LiPN2 [I-42d] by r²SCAN+rVV10 -> mean atomic volume 9 Å³/atom [experiment: volume = 9.31 Å³/atom (diffraction)]
Na3VSe4 [I-42d, no. 122] by r²SCAN+rVV10 -> magnetic moment 0.0 Bohr magnetons per atom
RbKLa2S4 [Pnma, no. 62] by G0W0 with spin-orbit coupling -> calculated band-gap energy 4.1 eV
KCa6O6(O2) [P21/c] by r²SCAN (remark: the magnetic order is undecided) -> magnetic moment 0.1 Bohr magnetons per atom